First-principles data

We ran LDA on rhombohedral HfMg₂B₆ (hafnium magnesium boride) (R3̄m, No. 166) and found that its calculated energy band gap is 0.00 eV.
We ran GGA-PBEsol on 2H-ZnS (+0.75% biaxial strain in the (0001) plane) and found that its G_H is 33.78 GPa, its Young's modulus (Voigt–Reuss–Hill average) is 88.21 GPa, its C11 is 122.6 GPa, its C12 is 56.47 GPa and its C13 is 44.29 GPa. In the lab, unstrained ZnS (P63mc) shows a shear modulus of 33.3 GPa (single crystal), a Young's modulus of 87.3 GPa (single crystal), a C11 of 122 GPa (single crystal, ultrasonic) and a C13 of 50.9 GPa. In the lab, unstrained ZnS (wurtzite (2H), P63mc) shows a C12 of 60 GPa (single crystal, 298 K).
We ran GGA-PBE on rhombohedral ordered Cd₀.₅Mg₀.₅S (R3m, No. 160) and found that its V/N is 24.5 A^3/atom.
When TiAgAl2 (I-4m2) is calculated with r²SCAN, the electronic DOS in a window of about ±0.2 eV centered on the Fermi energy is 0.724 states/eV per atom, the Fermi velocity averaged over the Fermi surface is 4.126 10⁵ m/s, the direction-averaged Drude plasma frequency is 4.848 eV, the Drude ħω_p (ab-plane component) is 4.388 eV, the Drude plasma energy ħω_p along the c axis is 5.657 eV and the product of resistivity and electron mean free path, averaged over directions is 9.586 10⁻¹⁶ Ω m².
When cubic Laves phase SrIr₂ is calculated with GGA-PBE, the electronic DOS in a window of about ±0.2 eV centered on the Fermi energy is 1.008 states/eV per atom.
We ran rSCAN on zinc-blende ZnSe (-2.4% biaxial strain in the (001) plane, other dimensions held) and found that its calculated energy band gap is 2.07 eV. Measurements on unstrained ZnSe (zincblende, F-43m) find a band gap of 2.67 eV.
We ran GGA-PBEsol on B11 ZrAg (P4/nmm) (at 6 GPa) and found that its V/N is 18.5 A^3/atom. Measurements on ZrAg (P4/nmm) at ambient pressure find a volume of 19.85 Å³/atom (diffraction).
When beta1-NiZn is calculated with GGA-PBEsol, the electronic DOS in a window of about ±0.2 eV centered on the Fermi energy is 0.295 states/eV per atom, the Fermi velocity averaged over the Fermi surface is 7.519 10⁵ m/s, the direction-averaged Drude plasma frequency is 6.389 eV, the Drude ħω_p (ab-plane component) is 5.483 eV, the Drude plasma energy ħω_p along the c axis is 7.895 eV and the product of resistivity and electron mean free path, averaged over directions is 9.665 10⁻¹⁶ Ω m².
We ran GGA-PBEsol on RuAgCu2 (P3m1) and found that its product of resistivity and electron mean free path, averaged over directions is 7.013 10⁻¹⁶ Ω m², its in-plane ρ_0 × λ (⊥ c) is 5.762 10⁻¹⁶ Ω m², its ρλ along the c-axis is 12.39 10⁻¹⁶ Ω m², its Poisson's ratio (Voigt–Reuss–Hill average) is 0.356, its polycrystalline longitudinal elastic wave velocity v_l is 5.016 km s⁻¹ and its aggregate shear-wave velocity V_S is 2.371 km s⁻¹.
When diamond-cubic Ge (Fd-3m) is calculated with GFN1-xTB (tight binding), the electronic DOS in a window of about ±0.2 eV centered on the Fermi energy is 0.022 states/eV per atom.
When Na3OCl (Pm-3m) (+1.5% biaxial strain in the (001) plane, other dimensions held) is calculated with optB86b-vdW, the strain-induced change in total energy is 2.025 meV/atom and the mean in-plane stress (negative in compression) is 1.265 GPa.
When B2NAs (P-4m2) (-3% uniaxial strain along [110]) is calculated with r²SCAN, the average transverse strain is 0.613 %.